DFT-PBEsol gives Rb3CsAs4O8 (Pm) a V/N of 20.4 Å3/atom. MACE-MPA-0 (machine-learned potential) gives PtCu4 (R-3m) a V/N of 13.0 Å3/atom. PBE+D3(BJ) gives Sb2S3 (Pnma) a V/N of 23.4 Å3/atom. Experiment gives it a volume of 24.30 Å³/atom (diffraction). DFT (r2SCAN) gives GaIn2As2Sb (Cm) a V/N of 28.6 Å3/atom. SevenNet-l3i5 (machine-learned potential) predicts that LuGaO3 (R3) has a V/N of 12.2 Å3/atom. DFT (r2SCAN) gives rock-salt LaSe (Fm-3m) a V/N of 28.4 Å3/atom. In experiments on it, the volume is 27.60 Å³/atom (diffraction). SevenNet-l3i5 (machine-learned potential) gives Ga2NAs (Pmn21) a V/N of 16.9 Å3/atom. SevenNet-l3i5 (machine-learned potential) predicts that ZnMgGe4O10 (Amm2) has a V/N of 11.1 Å3/atom. DFT (r2SCAN) predicts that hcp Li has a V/N of 21.0 Å3/atom. In experiments on it, the volume is 21.34 Å³/atom (78 K, diffraction). PET-OMat-S+D3(BJ) (machine-learned potential) gives Sb4Se3Te3 (C2/m) a V/N of 29.0 Å3/atom. GFN1-xTB (tight binding) gives Si6Ge5C (P1) a V/N of 20.9 Å3/atom. r2SCAN+rVV10 predicts that rock-salt YN has a V/N of 14.6 Å3/atom. Experiment gives it a volume of 14.65 Å³/atom (diffraction). DFT-PBEsol predicts that Pb3SnSe2S2 (Pmm2) has a V/N of 26.7 Å3/atom. GFN1-xTB (tight binding) predicts that zinc-blende GaP (F-43m) has a V/N of 22.6 Å3/atom. In experiments on it, the volume is 20.24 Å³/atom (diffraction). DFT-PBEsol gives Al2Ti2NiCoRh2 (Cmmm) a V/N of 13.1 Å3/atom. PET-OMat-S+D3(BJ) (machine-learned potential) predicts that NbAs2 (C2/m) has a V/N of 17.8 Å3/atom. When it is measured, the volume is 18.01 Å³/atom (295 K, diffraction). DFT (LDA) gives orthorhombic GeS a V/N of 19.0 Å3/atom. In the lab, GeS (Pnma) shows a volume of 20.48 Å³/atom (diffraction). DFT (LDA) gives ZrTiN2 (P4/mmm) a V/N of 10.4 Å3/atom. DFT-PBE gives Pb3S2Se (C2/m) a V/N of 28.0 Å3/atom. PBE+D3(BJ) gives CdBaO2 (P4/mmm) a V/N of 18.1 Å3/atom. In the lab, CdBaO2 (Pnma) shows a volume of 16.86 Å³/atom (diffraction). MACE-MPA-0 (machine-learned potential) predicts that HfSr2SiO6 (Fm-3m) has a V/N of 11.8 Å3/atom. DFT-PBE predicts that theta-Al2O3 (C2/m) has a V/N of 9.6 Å3/atom. In the lab, it shows a volume of 9.37 Å³/atom (diffraction). DFT (r2SCAN) predicts that W12TiZr (Cmmm) has a V/N of 16.3 Å3/atom. PET-OMat-S (machine-learned potential) predicts that In3Al2P5 (R3m) has a V/N of 24.1 Å3/atom. MACE-MPA-0 (machine-learned potential) predicts that RuPdSi (P-62m) has a V/N of 14.0 Å3/atom. PET-MAD-S 1.6+D3(BJ) (machine-learned potential) predicts that Bi4S3Te3 (C2/m) has a V/N of 30.3 Å3/atom. DFT-PBE predicts that Al3Ga5As8 (Cm) has a V/N of 23.7 Å3/atom. DFT-PBE gives W2V4RuTiO20 (Pm) a V/N of 15.9 Å3/atom. TPSS gives In4Sb3N (P-43m) a V/N of 29.7 Å3/atom. DFT-PBE gives TiTl2F6 (P-3m1) a V/N of 17.4 Å3/atom. PET-OMat-S (machine-learned potential) gives ilmenite-type ZnTiO3 (R-3) a V/N of 10.7 Å3/atom. DFT-PBEsol gives AlKF4 (P4/mbm) a V/N of 13.2 Å3/atom. As measured, AlKF4 (P4/mbm) has a volume of 13.05 Å³/atom (diffraction).